Calculated properties

With DFT-PBEsol, we obtain for Sn₃GeTe₃Se (R3m) an atomic volume of 29.0 Å3/atom.
With DFT-PBE, we obtain for the (111) surface of PdCd3 (Pm-3m) (7.2 Å film) (remark: doubtful: it includes the strain energy of another functional's geometry) a γ_surf of 0.50 J m-2.
With DFT-PBEsol, we obtain for an O-for-N substitution (site 7 of 7) in YSc₃In₃N₇ (R3m) (14.3% O) a cell length a of 3.270 Å, a cell length c of 57.11 Å, an average of the 6 shortest interatomic distances from the doping site of 2.528 Å and a lattice volume change on a per-atom basis of 3.073 %.
Calculations on Sb substituting for Zn in Mg2ZnO3 (P-3m1) (1 in 6) with vdW-DF-C09 (remark: doubtful: it includes the strain energy of another functional's geometry) yield a ΔE_sub of 4.20 eV.
Calculations on the neutral Au vacancy (site 4 of 4) in Au₃Ag (R3̄m) (32-atom cell) with DFT-PBE (remark: doubtful) yield a N(E) within ~0.4 eV of EF of 0.325 states/eV per atom.
Calculations on the zinc-blende tin carbide(110) surface (10.8 Å film, hydrogen-capped) with MS2 yield an IP of 4.63 eV.
Calculations on NaNbO3 (R3c) with DFT-HSE06 yield a calculated largest gap near EF of 4.150 eV and a calculated energy gap between occupied and unoccupied states of 4.150 eV. As measured, NaNbO3 (Pbcm) has a band gap of 3.28 eV (approximate).
With PET-MAD-S 1.6 (machine-learned potential), we obtain for Sc₃AlN₄ (R3̄m) a heat of formation of -2.00 eV atom⁻¹.
Calculations on α-cristobalite SiO2 (P43212) with DFT-PBEsol yield an atomic volume of 14.9 Å3/atom. When SiO2 (P43212) is measured, the volume is 14.11 Å³/atom (10 K, diffraction).
With DFT (LDA), we obtain for Hf₅ZrN₆ (P6̄m2) a N(E) within ~0.4 eV of EF of 0.241 states/eV per atom.
Calculations on Sc₂PBrCl₂ (P4/mmm) with PBE+rVV10L (remark: doubtful: it includes the strain energy of another functional's geometry) yield an enthalpy of mixing ΔH_mix from the P4/mmm end members Sc₂PBr₃ and Sc₂PCl₃ of 23.54 meV atom⁻¹.
With PET-OMAD-S (machine-learned potential), we obtain for the (100) surface of Cu3Se2 (P-421m) (12.5 Å film) a γ_surf of 1.15 J m-2.
With PET-OMat-S (machine-learned potential), we obtain for Fe2CoRh (Fm-3m) a heat of formation of 0.00 eV atom⁻¹.
Calculations on the neutral Si vacancy in YRu₂Si₂ (I4/mmm) (25-atom cell) with DFT-PBEsol yield an average outward movement of the atoms coordinating the defect site of -0.127 Å and a largest host-atom relaxation distance of 0.134 Å.
With DFT-r2SCAN, we obtain for Hf₄Ta₂In₅ (C2/c) a N(E) within ~0.4 eV of EF of 0.759 states/eV per atom.
Calculations on a Zn-for-In substitution (next to 1 In and 3 Se) in In₂SeS (P6̄m2) (1 in 16) with PBE+D3(BJ) (remark: doubtful: the moment doesn't fit the electron count, so bands are partly filled on this k-mesh) yield a total spin moment ms of the cell of 0.555 μ_B and a maximum site-projected spin moment of 0.022 μ_B.
With DFT (LDA), we obtain for the neutral W vacancy (site 2 of 3) in W₃MoS₄Te₄ (P3m1) (36-atom cell) a maximum site-projected spin moment of 0.001 μ_B.
With DFT-PBE, we obtain for neutral antisite Zn on the In sublattice in cubic spinel zinc indate (28-atom cell) (remark: doubtful) a total spin moment ms of the cell of 0.000 μ_B and a maximum site-projected spin moment of 0.000 μ_B.
With DFT-r2SCAN, we obtain for a Ga-for-Ge substitution in Si₇Ge (R3) (1 in 4) a cell length a of 9.457 Å, a cell length c of 5.755 Å, an average of the 4 shortest interatomic distances from the doping site of 2.426 Å and a lattice volume change on a per-atom basis of -0.130 %.
Calculations on Mg5CdO6 (C2/m) with DFT-PBE yield a cell length a of 10.21 Å, a length of lattice vector b of 3.065 Å, a cell length c of 8.744 Å, a ρ of 4.420 g/cm3, a mean distance to the closest neighbouring atom of 2.110 Å and an angle between the a and c axes of the conventional cell of 115.0 degrees.
With DFT-PBE, we obtain for cubic perovskite CsCdF3 (Pm-3m) a cell length a of 4.547 Å. When CsCdF3 (Pm-3m) is measured, a = 4.465 Å (cubic perovskite).
With DFT-PBE, we obtain for a thin film exposing the (001) face of Fe₂Co (about 12 Å thick ({110} on the underlying cubic axes)) a work function Φ of 4.76 eV.
With DFT-PBE, we obtain for AgAl₃ (C2/m) an atomic volume of 16.9 Å3/atom.
With DFT-r2SCAN, we obtain for a neutral Cd-on-Zn antisite in Zn3CdCl8 (R-3m) (24-atom cell) a calculated largest gap near EF of 4.593 eV and a calculated energy gap between occupied and unoccupied states of 4.593 eV.
With DFT-PBE, we obtain for a thin film exposing the (100) face of Fe₂Ni₃ (about 7 Å thick ({211} on the underlying cubic axes), with Pt for the outermost Ni) a N(E) within ~0.2 eV of EF of 1.095 states/eV per atom, a spin polarization near EF of -67.47 % and a maximum site-projected spin moment of 2.911 μ_B.
Calculations on the (11-20) surface of NiAs-type CrTe (P63/mmc) (6.1 Å film) with MACE-MPA-0 (machine-learned potential) yield a γ_surf of 0.54 J m-2.
With DFT-PBEsol, we obtain for the θ-tantalum mononitride(112̄0) surface (10.2 Å film) a γ_surf of 3.47 J m-2.
Calculations on the (10-10) surface of wurtzite AlN (P63mc) (10.8 Å film) with DFT-PBE yield a CBM depth below vacuum of 3.02 eV. In experiments on AlN (wurtzite, P63mc), the electron affinity is 1.9 eV (298 K).
With HSE06@PBE, we obtain for the Al₂CS(112̄0) surface (P3m1) (6.9 Å film) a calculated band-gap energy of 2.43 eV.
With DFT-r2SCAN, we obtain for the (010) surface of HfMoAs4 (Cm) (10.1 Å film) a work function Φ of 4.51 eV.
Calculations on the PdAu(101̄0) surface (R3̄m) (4.9 Å film) with DFT-PBEsol yield a mean distance to the closest neighbouring atom of 2.687 Å, a slab thickness between the outermost nuclei of 4.693 Å and a closest atom–atom distance of 2.654 Å.
With DFT-PBE, we obtain for the neutral K vacancy in tetragonal scheelite KO₄I (24-atom cell, from the pure elements) an E_f of 6.14 eV.